DFT results

- iridium dioxide (No. 205): r²SCAN theoretical density 12.78 g/cm3, signed distance to the hull of all other phases (positive above) 82 meV/atom, cohesive energy (E$_{coh}$) 5.14 eV per atom, N(E$_{F}$) 0.48 per eV per atom [observed: IrO2 (P42/mnm): density = 11.7 g/cm³; IrO2 (tetragonal, P42/mnm): cohesive energy = 4.6736 eV per atom (0 K)]
- AcSeF (No. 129), (001) slab: r²SCAN ionisation energy 6.26 eV
- B20 cobalt monogermanide: r²SCAN (remark: the magnetic order is undecided) maximum atomic magnetic moment μ$_{max}$ 0.50 Bohr magnetons, saturation magnetisation μ_0M_s 0.00 T, abs((N_↑ − N_↓)/(N_↑ + N_↓)) at E$_{F}$ 0.00 %, energy of the lowest non-ferromagnetic order relative to the ferromagnetic state -2.6 meV per magnetic atom
- Al$_{3}$IrTa$_{2}$ (No. 123): r²SCAN theoretical density 11.31 g/cm3, signed distance to the hull of all other phases (positive above) 120 meV/atom, cohesive energy (E$_{coh}$) 6.17 eV per atom, N(E$_{F}$) 0.30 per eV per atom
- copper indium selenide (No. 83): r²SCAN+rVV10 net spin moment 0.00 Bohr magnetons per atom
- ZnHf (No. 221), (110) slab: GGA-PBEsol vacuum work function 4.31 eV
- SrCaO2 (P4/mmm): PBEsol ΔSCF, scaled to measurement estimated position of the lowest-energy 4f–5d absorption of trivalent cerium 2.72 eV
- Zr$_{5}$Sc$_{2}$S$_{13}$ (No. 2), ($\bar{4}$32) slab: r²SCAN+rVV10 surface energy γ 0.59 J m-2
- HgAg$_{2}$SiO$_{4}$ (No. 82), (101) slab: r²SCAN surface energy γ 0.54 J m-2
- Bi$_{2}$OF$_{4}$ (No. 63), (010) slab: r²SCAN+rVV10 (remark: the crystal distorts in a learned potential) E$_{vac}$ − E$_{VBM}$ (semilocal DFT) 8.27 eV, semilocal EA 5.42 eV
- WS3 (Im-3): r²SCAN theoretical density 6.08 g/cm3, signed distance to the hull of all other phases (positive above) 315 meV/atom, cohesive energy (E$_{coh}$) 4.56 eV per atom, N(E$_{F}$) 0.06 per eV per atom
- GaBiF$_{8}$ (No. 12), (001) slab: r²SCAN+rVV10 E$_{vac}$ − E$_{VBM}$ (semilocal DFT) 11.00 eV, semilocal EA 7.64 eV